Computed values

HSE06 hybrid DFT predicts that SnNiAgSc (F-43m, #216) (remark: without LO-TO splitting) has an ω_max(Γ) of 216 cm-1.
DFT (PBEsol) predicts that CdLiKO2 (C2/m, #12) has a Hill shear modulus of 19.98 GPa, a modulus of elasticity (Hill average) of 53.30 GPa, a Poisson's ratio (Voigt–Reuss–Hill average) of 0.334, a polycrystalline longitudinal sound velocity of 4.375 km/s and a polycrystalline transverse sound velocity of 2.185 km/s.
DFT (PBEsol) gives WZn2CuAs4 (I-42m, #121) a V/N of 21.8 A^3/atom.
r2SCAN meta-GGA gives Zn3Cd3MgTe7 (R3m, #160) a computed lowest direct band-gap energy E_dir of 1.333 eV.
MACE-MPA-0 (machine-learned potential) predicts that Sn2CdBeSb2As2 (Fmm2, #42) has a polycrystalline transverse sound velocity of 1.806 km/s and a Debye temperature derived from elastic moduli of 197.5 K.
r2SCAN meta-GGA gives SnIrSe4 (C2/m, #12) (+0.8% biaxial strain parallel to (100)) an electronic density of states near the Fermi level (within about 0.2 eV) of 0.622 states/eV per atom.
rVV10 gives Mo3S2Se4 (P-3m1) a ΔE_f of -0.48 eV per atom.
SG4 gives AlInSc2N4 (P2/m, #10) a Hill shear modulus of 131.0 GPa, a modulus of elasticity (Hill average) of 326.2 GPa, a Poisson's ratio (Voigt–Reuss–Hill average) of 0.245, a polycrystalline longitudinal sound velocity of 8.395 km/s and a polycrystalline transverse sound velocity of 4.879 km/s.
GFN1-xTB (tight binding) gives GeBi2Te4 (R-3m, #166) (remark: without LO-TO splitting) an ω_max(Γ) of 180 cm-1. Experimentally, it has a highest zone-centre phonon of 152 cm⁻¹ (single crystal, 300 K, Raman scattering).
SevenNet-l3i5 (machine-learned potential) gives AlGa2PBi2 (I-4m2, #119) a compression modulus of 45 GPa.
DFT (PBEsol) predicts that In2O3 (R-3, #148) (+2.25% shear, axes [11-20] and [1-100]) has a softest optical mode frequency at q = 0 (negative if unstable) of 107.3 cm-1.
HSE06 hybrid DFT predicts that MoMgTeO6 (P312, #149) (remark: doubtful) has a conduction-band effective mass of 1.56 m0.
r²SCAN+D3(BJ)-ATM gives Ca2BrF3 (Pn-3m) a conduction-band effective mass of 0.55 m0.
DFT (PBEsol) predicts that RhSr2 (Fm-3m, #225) has an electronic density of states near the Fermi level (within about 0.2 eV) of 0.949 states/eV per atom, a Fermi-surface average of v_F of 3.318 10⁵ m/s, a Hill shear modulus of 12.81 GPa, a modulus of elasticity (Hill average) of 34.22 GPa, a C11 of 82.54 GPa and a C12 of 10.79 GPa.
r2SCAN meta-GGA gives Cu3Ti-type SnCu3 (+1.6% biaxial strain parallel to (001)) a V/N of 14.2 A^3/atom. When unstrained SnCu3 (Pmmn) is measured, the volume is 14.05 Å³/atom (diffraction).
HSE06 hybrid DFT gives Zr3Ag (I4/mmm, #139) (using the MgZr3 cell parameters) a computed E_g of 0.00 eV.